1. Cs3YBr6 in Fm-3m: DFT-r2SCAN lattice constant a 12.32 Å, density 3.434 g/cm³, mean distance to the nearest neighbour 3.157 Å
2. ordered Sn0.1Si0.4Ge0.5 in Imm2, (001)-plane biaxial strain: +1%: DFT-r2SCAN lattice constant a 4.034 Å, lattice constant b 20.19 Å, lattice constant c 5.614 Å, density 4.315 g/cm³, mean distance to the nearest neighbour 2.427 Å, shortest distance from Si to its first shell of neighbours 2.404 Å
3. rock-salt CaO in Fm-3m: DFT-PBE lattice constant a 4.839 Å, density 3.287 g/cm³, mean distance to the nearest neighbour 2.420 Å, shortest distance from Ca to its first shell of neighbours 2.420 Å, longest distance from Ca to its first shell of neighbours 2.420 Å; vs measured: a = 4.811 Å (cubic), density = 3.4 g/cm³ (lime, cubic)
4. V3Ag2GaO8 in C2/m: PBE+U lattice constant a 10.59 Å, lattice constant b 6.212 Å, lattice constant c 6.415 Å, β of the conventional cell 126.4 °
5. Er4Gd2Zn2Si7 in C2/m: PBE+U lattice constant a 10.42 Å, lattice constant b 4.020 Å, lattice constant c 14.39 Å, β of the conventional cell 92.80 °
6. Ti2TaHfSi4 in Pmmm: DFT-PBEsol lattice constant a 3.636 Å, lattice constant b 4.416 Å, lattice constant c 7.570 Å, density 7.752 g/cm³, mean distance to the nearest neighbour 2.612 Å, shortest distance from Hf to its first shell of neighbours 2.650 Å
7. Sr2ZrPbO6 in Pmm2, at 6 GPa: DFT-PBEsol lattice constant a 4.103 Å, lattice constant b 8.225 Å, lattice constant c 4.179 Å, density 6.708 g/cm³, mean distance to the nearest neighbour 2.154 Å, mean distance from the Pb site to its 6 nearest neighbours 2.089 Å
8. RuCo5Ni in Cm, -2.4% uniaxial deformation along [010]: DFT-PBE lattice constant a 8.397 Å, lattice constant b 2.468 Å, lattice constant c 7.660 Å, density 9.565 g/cm³, mean distance to the nearest neighbour 2.468 Å, shortest distance from Ni to its first shell of neighbours 2.468 Å
9. rock-salt NaF in Fm-3m, -0.75% biaxial strain in the (111) plane: DFT-PBEsol lattice constant a 4.613 Å, density 2.841 g/cm³, mean distance to the nearest neighbour 2.307 Å, shortest distance from Na to its first shell of neighbours 2.307 Å, longest distance from Na to its first shell of neighbours 2.307 Å, strain normal to the (111) plane 0.536 %; vs measured: unstrained NaF (rocksalt, Fm-3m): a = 4.61 Å; unstrained NaF (villiaumite, Fm-3m): density = 2.78 g/cm³
10. SnSiGeO6 in P2: DFT (LDA) lattice constant a 5.326 Å, lattice constant b 5.964 Å, lattice constant c 5.451 Å, density 3.438 g/cm³, mean distance to the nearest neighbour 1.682 Å, β of the conventional cell 118.4 °
11. Rb2In2V2O7 in P-31m: PBE+U lattice constant a 5.505 Å, lattice constant c 7.359 Å
12. KMgSb in P4/nmm, (001)-plane biaxial strain: -1%: DFT-PBE lattice constant a 4.793 Å, lattice constant c 8.406 Å, density 3.184 g/cm³, mean distance to the nearest neighbour 3.162 Å, shortest distance from K to its first shell of neighbours 3.616 Å, longest distance from K to its first shell of neighbours 3.804 Å; vs measured: unstrained KMgSb (P4/nmm): a = 4.812, c = 8.202 Å (diffraction)
13. alpha-V2O5 in Pmmn, (100)-plane biaxial strain: +3%: DFT-r2SCAN lattice constant a 3.481 Å, lattice constant b 11.94 Å, lattice constant c 4.402 Å, density 3.303 g/cm³, mean distance to the nearest neighbour 1.694 Å, shortest distance from O to its first shell of neighbours 1.589 Å; vs measured: V2O5 (oP14, Pmmn): a = 11.52 Å (on the paper's own axes); unstrained V2O5 (Pmmn): density = 3.36 g/cm³ (293 K)
14. Pb2Cd2SnTe5 in R3m, (0001)-plane biaxial strain: +0.75%: DFT-r2SCAN lattice constant a 4.502 Å, lattice constant c 54.30 Å, density 7.296 g/cm³, mean distance to the nearest neighbour 3.149 Å, shortest distance from Pb to its first shell of neighbours 3.238 Å, longest distance from Pb to its first shell of neighbours 3.250 Å
15. Cu2MnSnO4 in Pmn2_1: PBE+U lattice constant a 6.838 Å, lattice constant b 5.686 Å, lattice constant c 5.607 Å
16. Li2HCl in R-3m, +3% uniaxial deformation along [1-100]: DFT-PBEsol lattice constant a 3.393 Å, lattice constant c 15.90 Å, density 1.617 g/cm³, mean distance to the nearest neighbour 2.262 Å, shortest distance from H to its first shell of neighbours 2.203 Å, longest distance from H to its first shell of neighbours 2.372 Å
17. InGaSeTe in R3m, -1.5% biaxial strain in the (0001) plane: PBE+D3(BJ) lattice constant a 3.999 Å, lattice constant c 25.11 Å, density 5.603 g/cm³, mean distance to the nearest neighbour 2.637 Å, shortest distance from Se to its first shell of neighbours 2.656 Å, longest distance from Se to its first shell of neighbours 2.656 Å
18. Hf3S4Se2 in P-3m1, ordering with P-3m1 symmetry, 17% of pairs unlike: PBE+D3(BJ) lattice constant a 3.637 Å, lattice constant c 17.60 Å, density 6.768 g/cm³, mean distance to the nearest neighbour 2.579 Å
19. ordered MoS1.5Se0.5, ultrathin sheet: DFT-PBEsol lattice constant a 3.171 Å, lattice constant b 5.488 Å, mean distance to the nearest neighbour 2.409 Å, height between the outermost atoms 3.272 Å, shortest distance from Se to its first shell of neighbours 2.514 Å, longest distance from Se to its first shell of neighbours 2.517 Å
20. Li2FeV3O10 in Pm: PBE+U lattice constant a 4.994 Å, lattice constant b 3.553 Å, lattice constant c 11.81 Å, β of the conventional cell 93.60 °
21. BiSbTe3, ultrathin sheet: DFT-PBE lattice constant a 4.368 Å, lattice constant b 7.583 Å, mean distance to the nearest neighbour 3.066 Å, height between the outermost atoms 7.531 Å
22. ordered W0.5Mo0.5Te2 in P2_1/m, +1.2% uniaxial deformation along [100]: PBE+D3(BJ) lattice constant a 6.373 Å, lattice constant b 3.459 Å, lattice constant c 13.30 Å, density 8.979 g/cm³, mean distance to the nearest neighbour 2.731 Å, shortest distance from Te to its first shell of neighbours 2.694 Å
23. KLaCr2O6 in P4/mmm, at 8 GPa: DFT-PBE lattice constant a 3.824 Å, lattice constant c 7.482 Å, density 5.738 g/cm³, mean distance to the nearest neighbour 2.032 Å, shortest distance from O to its first shell of neighbours 1.801 Å, longest distance from O to its first shell of neighbours 1.940 Å
24. KLaO2 in R-3m, (10-10)-plane biaxial strain: +1.2%: DFT (LDA) lattice constant a 3.655 Å, lattice constant c 18.35 Å, density 4.882 g/cm³, mean distance to the nearest neighbour 2.514 Å, shortest distance from K to its first shell of neighbours 2.811 Å, longest distance from K to its first shell of neighbours 2.843 Å; vs measured: unstrained KLaO2 (α-NaFeO2 type, R-3m): a = 3.7, c = 18.71 Å (X-ray powder diffraction), density = 4.72 g/cm³ (X-ray density)
25. MgNi6Si6 in P6/mmm: DFT-PBE lattice constant a 4.894 Å, lattice constant c 7.660 Å
26. Ru2PtNi in P4mm, +2.4% biaxial strain in the (001) plane: DFT-PBE lattice constant a 2.761 Å, lattice constant c 7.271 Å, density 13.65 g/cm³, mean distance to the nearest neighbour 2.627 Å, shortest distance from Ni to its first shell of neighbours 2.619 Å, longest distance from Ni to its first shell of neighbours 2.761 Å
27. InGaS3 in R32, (0001)-plane biaxial strain: +1.6%: DFT-PBEsol lattice constant a 6.466 Å, lattice constant c 16.82 Å, density 4.593 g/cm³, mean distance to the nearest neighbour 2.494 Å, shortest distance from Ga to its first shell of neighbours 2.443 Å, longest distance from Ga to its first shell of neighbours 2.541 Å
28. MnTa2O7 in Cm: PBE+U lattice constant a 20.21 Å, lattice constant b 3.871 Å, lattice constant c 11.89 Å, β of the conventional cell 120.4 °
29. MoSe2, ultrathin sheet: DFT-PBEsol lattice constant a 3.268 Å, mean distance to the nearest neighbour 2.516 Å, height between the outermost atoms 3.327 Å
30. anatase-type SnO2 in I4_1/amd, -1% uniaxial deformation along [110]: DFT-PBEsol lattice constant a 4.005 Å, lattice constant c 10.29 Å, density 6.063 g/cm³, mean distance to the nearest neighbour 2.061 Å, shortest distance from Sn to its first shell of neighbours 2.061 Å, longest distance from Sn to its first shell of neighbours 2.085 Å; vs measured: unstrained SnO2 (cassiterite, P42/mnm): density = 6.99 g/cm³ (pure material)
31. ordered Sn1.5Ge0.5C in I-4m2: DFT-PBE lattice constant a 3.841 Å, lattice constant c 16.46 Å, density 6.194 g/cm³, mean distance to the nearest neighbour 2.315 Å, shortest distance from Sn to its first shell of neighbours 2.256 Å, longest distance from Sn to its first shell of neighbours 2.571 Å
32. La4SbBi3 in Pm-3m: DFT-PBE lattice constant a 6.622 Å, density 7.458 g/cm³, mean distance to the nearest neighbour 3.311 Å